First-principles data

Stillinger-Weber (force field) run on hexagonal CdS finished: average volume per atom = 24.8 Å³ per atom; vs measured: volume = 25.12 Å³/atom (diffraction)
optB86b-vdW run on TaSi4C3Ge2 (P3m1, No. 156) finished: electronic DOS in a window of about ±0.2 eV centered on the Fermi energy = 0.300 states/eV per atom
r2SCAN+rVV10 run on fluorite-type CoSi2 (Fm-3m) finished: lowest zone-center optical phonon frequency (negative if imaginary) = 344.2 cm⁻¹
PET-OMAD-S (machine-learned potential) run on Sc2VN3 (P-3m1, No. 164), +3.6% [11-20] uniaxial strain, lateral dimensions fixed finished: strain energy = 17.39 meV per atom, uniaxial stress (+ tensile, − compressive) = 15.04 GPa
DFT (PBEsol) run on spinel CdAl2O4 (Fd-3m, No. 227), uniaxial [001] strain of +0.8% finished: static k value = 9.4
PET-OMat-S (machine-learned potential) run on CrSnS4 (Cmmm, No. 65) finished: E_f = -0.28 eV/atom
RPBE run on TaWS3Se, isolated sheet, uniaxially strained in-plane by +2%, normal to a shortest lattice vector finished: electronic DOS in a window of about ±0.2 eV centered on the Fermi energy = 0.468 states/eV per atom
DFT (PBE) run on Mg3Zn5O8 (Pm), -1% uniaxial strain along [001] finished: harmonic average of the effective mass of holes over crystal directions = 0.812 mₑ
PET-OMAD-S (machine-learned potential) run on In3Al2BN6 (Cm, No. 8) (remark: without LO-TO splitting) finished: highest optical phonon frequency at Γ = 830 cm⁻¹
GFN1-xTB (tight binding) run on spinel LiTi2O4 (Fd-3m), -0.75% biaxial strain in the (001) plane finished: average volume per atom = 8.0 Å³ per atom; vs measured: unstrained LiTi2O4 (Fd-3m): volume = 10.55 Å³/atom (diffraction)
r2SCAN meta-GGA run on TiNbCu4 (Amm2), +0.5% biaxial strain in the (001) plane finished: maximum distance from Cu to its first-shell neighbors = 2.918 angstrom, out-of-plane strain normal to (001) = -0.528 %
PBEsol+D3 run on ordered Ga0.4Al0.6Sb (Cm, No. 8), -3% equibiaxial strain in (001) finished: effective mass of electrons = 0.15 mₑ
PBE+D3(BJ) run on Sb2STe2 (C2/m, No. 12), +0.75% [010]/[100] shear strain finished: strain energy = 0.113 meV per atom, shear stress σs = 0.162 GPa
SevenNet-l3i5 (machine-learned potential) run on Si2GeO6 (C222, No. 21), +1.5% equibiaxial strain in (001) finished: strain energy = 2.403 meV per atom, direction-averaged in-plane stress σip (positive for tension) = 1.731 GPa
DFT (PBE) run on BN, isolated sheet (remark: without LO-TO splitting) finished: highest optical phonon frequency at Γ = 1346 cm⁻¹
r2SCAN meta-GGA run on antifluorite K2Te, 4 GPa finished: cell parameter a = 7.696 angstrom, mass per unit volume = 2.999 g/cm³, mean NN distance = 3.333 angstrom, shortest bond length from K to its first coordination sphere = 3.333 angstrom, maximum distance from K to its first-shell neighbors = 3.333 angstrom, volume strain εV = -16.91 %; vs measured: K2Te (antifluorite, Fm-3m) at ambient pressure: a = 8.168 Å; K2Te (fluorite, Fm-3m) at ambient pressure: density = 2.51 g/cm³ (X-ray)
vdW-DF-cx run on MoSTe (R3m, No. 160), +2.4% equibiaxial strain in (0001) finished: average volume per atom = 21.4 Å³ per atom
r2SCAN meta-GGA run on R8 Si (R-3), +0.5% uniaxial strain along [0001] (remark: without LO-TO splitting) finished: highest optical phonon frequency at Γ = 477 cm⁻¹; vs measured: unstrained Si (diamond cubic, Fd-3m): highest zone-centre phonon = 520 cm⁻¹ (single crystal, micro-Raman)
DFT (PBE) run on corundum-type In2S3 finished: computed E_gap = 0.54 eV; vs measured: In2S3 (beta, tetragonal, I41/amd): band gap = 2.0 eV (single crystal, optical absorption)
DFT (PBEsol) run on Heusler LiPd2Ge (Fm-3m, No. 225) finished: average volume per atom = 13.5 Å³ per atom
DFT (PBEsol) run on PbCaV2O6 (P4/mmm, No. 123) (remark: doubtful) finished: largest local spin magnetic moment μ_spin = 0.338 μ_B
DFT (PBEsol) run on NiAg (Pm-3m, No. 221) (remark: doubtful) finished: electronic DOS in a window of about ±0.2 eV centered on the Fermi energy = 1.199 states/eV per atom, spin polarization near the Fermi level = -53.54 %
PBE+D3(BJ) run on SnSSe (P2/m, No. 10), uniaxial [001] strain of +3% finished: cell parameter a = 5.844 angstrom, b = 3.738 angstrom, unit-cell parameter c = 6.685 angstrom, mass per unit volume = 5.225 g/cm³, mean NN distance = 2.647 angstrom, shortest bond length from S to its first coordination sphere = 2.608 angstrom
PET-OMAD-S (machine-learned potential) run on YSc2N3 (Immm, No. 71), 2 GPa finished: average volume per atom = 12.1 Å³ per atom
DFT-LDA run on FePt2Pd (P4/mmm, No. 123), constrained to the FePt2Ni lattice finished: magnetization M = 1.01 Bohr magnetons per atom
vdW-DF2 run on CrO3 (Ama2, No. 40), -1.2% equibiaxial strain in (001) (remark: doubtful) finished: harmonic average of the effective mass of holes over crystal directions = 2.530 mₑ
PBE+U run on Ba2MnGaO5 (Ima2, No. 46) finished: largest local spin magnetic moment μ_spin = 4.010 μ_B
r2SCAN+rVV10 run on tetragonal LaOBiS2 finished: computed E_gap = 1.09 eV; vs measured: band gap = 1.0 eV (tetragonal layered, CeOBiS2 type, powder, diffuse reflectance)
DFT-LDA run on rock-salt CaSe (Fm-3m, No. 225) finished: effective mass of electrons = 0.36 mₑ
DFT-LDA run on In2O2ClBr (Pmm2, No. 25) finished: VRH shear modulus G = 23.51 GPa, isotropic Young's modulus in the Voigt–Reuss–Hill (VRH) scheme = 58.85 GPa
DFT-LDA run on In4TeSeS2 (P3m1, No. 156) finished: bulk modulus B0 = 36 GPa
PET-OMAD-S (machine-learned potential) run on Zr2Ni (I4/mcm, No. 140) finished: lowest zone-center optical phonon frequency (negative if imaginary) = 98.65 cm⁻¹